Simulation summary

PBEsol gives NiAg2Cu3 (P2/m) a calculated energy gap of 0.00 eV.
HSE06 predicts that CuSn3O4 (Pmm2) has a calculated energy gap of 0.00 eV.
HSE06 gives GeSiO4 (I41md) (-2% uniaxial strain along [110]) a calculated energy gap of 5.39 eV.
HSE06+D3(BJ) predicts that InGaSe2Te (Cm) (-0.75% biaxial strain in the (001) plane) (remark: doubtful: the run may have ended in a false, metastable or unconverged electronic or spin state) has a calculated energy gap of 0.23 eV.
optB86b-vdW gives LuOsSi3 (I4mm) (cell parameters taken from LaOsSi3) a calculated energy gap of 0.00 eV.
r2SCAN predicts that ZrRuAuZn (I-4m2) has a calculated energy gap of 0.00 eV.
HSE06 predicts that AlSb (P6_3/mmc) has a calculated energy gap of 0.00 eV. When AlSb (phase not stated) is measured, the band gap is 1.6 eV (indirect, approximate absorption edge, optical absorption).
HSE06 gives Cd2Hg4Se3S3 (P1) a calculated energy gap of 0.68 eV.
GW (G0W0@r²SCAN) gives BS (R3m) a calculated energy gap of 3.33 eV. Experimentally, BS (rhombohedral (r-BS), R-3m) has an optical gap of 3.1 eV (powder, absorption onset at 400 nm, p-type, UV-vis absorption).
r2SCAN gives rhombohedral Sb (R-3m) a calculated energy gap of 0.00 eV. As measured, Sb (amorphous) has a band gap of 0.1 eV.
PBEsol gives AlVO4 (F-43m) (at 4.5 GPa) a calculated energy gap of 3.52 eV.
DD-r²SCANH+SOC gives BiSeBr (P21/m) a calculated energy gap of 1.54 eV. In the lab, BiSeBr (Pnma) shows a band gap of 1.5 eV (experimental value quoted from Springer Materials).
GW (G0W0@r²SCAN) predicts that β-cristobalite-type GeO2 (I-42d) (ε_biax = +1% in the (001) plane) has a calculated energy gap of 6.86 eV. When unstrained GeO2 (rutile, P42/mnm) is measured, the band gap is 4.68 eV (10 K, optical absorption).
GW (G0W0@HSE06) predicts that zinc-blende ZnSe (under uniaxial strain of -1.5% in the [001] direction) has a calculated energy gap of 2.88 eV. In the lab, unstrained ZnSe (cubic, F-43m) shows a band gap of 2.8 eV.
RS-DDH gives KSnS3 (P-1) a calculated energy gap of 2.93 eV.
HISS predicts that In3Ga2P2Sb3 (R3m) (cell parameters taken from In3Al2P2Sb3) has a calculated energy gap of 0.00 eV.